{"formula": "stishovite (SiO₂)", "sg": "P4₂/mnm, tetragonal", "expt.": "a = 4.178, c = 2.666 Å (powder X-ray diffraction)", "xc": "PBEsol", "a [Å]": 4.187, "c [Å]": 2.676}
{"formula": "CoTe", "sg": "P6₃/mmc, hexagonal", "case": "Fe_{Co}, 6.25% Fe substitution", "xc": "PBEsol", "remark": "doubtful", "a [Å]": 3.847, "c [Å]": 5.209, "⟨d_NN⟩ (dopant site, 8-fold coordination) [Å]": 2.580, "volumetric strain based on volume per atom [%]": -0.095}
{"formula": "AlGa₂PAs₂", "sg": "P1, triclinic", "xc": "PET-MAD-S 1.6 (machine-learned potential)", "compression modulus [GPa]": 70}
{"formula": "Cd₂HgSeTe₂", "sg": "P3m1, trigonal", "xc": "PBE+D3(BJ)", "calculated highest occupied to lowest unoccupied eigenvalue gap [eV]": 0.000}
{"formula": "CoCu(112̄0) surface", "sg": "P6̄m2, hexagonal", "case": "4.9 Å thin film", "xc": "PBEsol", "surface formation energy [J m⁻²]": 2.33}
{"formula": "W2MoSi6", "sg": "C222", "case": "(001) surface, 19.9 Å film", "xc": "PBE", "surface formation energy [J m⁻²]": 1.97}
{"formula": "BaSi₆", "sg": "Cmcm, orthorhombic", "expt.": "volume 19.84 Å³/atom (293 K, diffraction)", "xc": "LDA", "average volume per atom [Å³ per atom]": 19.3}
{"formula": "TeSe", "sg": "C2", "case": "(100) surface, 16.5 Å film", "xc": "PBE", "conduction band minimum below the vacuum level [eV]": 4.69}
{"formula": "In₂SeS", "sg": "P3m1, trigonal", "case": "2D form, 1L", "xc": "PBE+D3(BJ)", "calculated direct band gap [eV]": 1.854}
{"formula": "LiAu3", "sg": "Pm-3m", "case": "(111) surface, 9.2 Å film", "xc": "SevenNet-l3i5 (machine-learned potential)", "surface formation energy [J m⁻²]": 0.60}
{"formula": "MgTe", "sg": "Fm-3m", "case": "(001) surface, 17.9 Å film", "expt.": "bulk MgTe (zincblende, F-43m): band gap 3.4 eV (direct, low temperature)", "xc": "LDA", "calculated energy gap [eV]": 0.46}
{"formula": "sudburyite (PdSb)", "sg": "P6₃/mmc, hexagonal", "case": "(101̄0) slab, 3.5 Å thin film", "xc": "PBE", "electron work function [eV]": 4.96}
{"formula": "GeSiO₄", "sg": "Cmmm, orthorhombic", "xc": "PBE0@PBE", "calculated direct band gap [eV]": 5.811}
{"formula": "Ruddlesden–Popper Sr₃V₂O₇", "sg": "I4/mmm, tetragonal", "case": "N_{O} (site 3 of 3), 7.14% N substitution", "xc": "r2SCAN", "remark": "doubtful: the average over energy may be far from the value at the Fermi level itself, and can even change the other way", "DOS within ~0.4 eV of E_F [states/eV per atom]": 0.271}
{"formula": "InSc3N4", "sg": "Pmm2", "xc": "PBE", "average volume per atom [Å³ per atom]": 14.0}
{"formula": "rocksalt InTe(110) surface", "case": "17.4 Å thin film", "xc": "LDA", "electron work function [eV]": 4.42}